Task: estimate the HSE06 result for tetragonal BaTiO3 [P4mm] (at 2 GPa).
Answer: theoretical min. direct gap 3.551 eV
When BaTiO3 (tetragonal, P4mm) at ambient pressure is measured, the smallest direct gap is 3.13 eV (single crystal, 298 K, from k^2 extrapolation, optical absorption edge).

Q: What does HSE06@PBE give for anti-CdCl2-type dicesium oxide (-3.6% biaxial strain in the (0001) plane, other dimensions held)?
A: The theoretical min. direct gap is 3.185 eV.
Experiment gives unstrained Cs2O (R-3m) a smallest direct gap of 2.2 eV (powder, 4.2 K, optical absorption).